Computed values

[revTPSS] Zr3Ti2Si3 (space group P63/mcm): calculated electronic band gap = 0.00 eV
[r²SCAN+rVV10] MoS4W (space group P-3m1): calculated electronic band gap = 0.88 eV; vs measured: MoS4W (alloy, P63/mmc): band gap 1.4 eV (photoluminescence at ambient conditions)
[DFT (PBEsol)] GaInPSb (space group R3m), -1% isotropic strain within the (0001) plane: calculated electronic band gap = 0.00 eV
[vdW-DF-cx] CuC2N2S2 (space group P-1), +2% biaxial strain in the (010) plane: calculated electronic band gap = 0.00 eV; vs measured: CuC2N2S2 (P-1): optical gap 1.3 eV (give or take 0.1, at an unstated temperature, by diffuse reflectance, on a powder)
[DFT (PBE)] zincblende AlAs (space group F-43m), external pressure of 3 GPa: calculated electronic band gap = 1.40 eV; vs measured: AlAs (F-43m) at ambient pressure: band gap 2.2 eV (298 K)
[LAK] Cs2NbO6Ta (space group Fm-3m): calculated electronic band gap = 2.03 eV
[hybrid DFT (HSE06)] GeS, atomically thin sheet: calculated electronic band gap = 3.29 eV
[DFT (LDA)] SiSn (space group P-6m2): calculated electronic band gap = 0.29 eV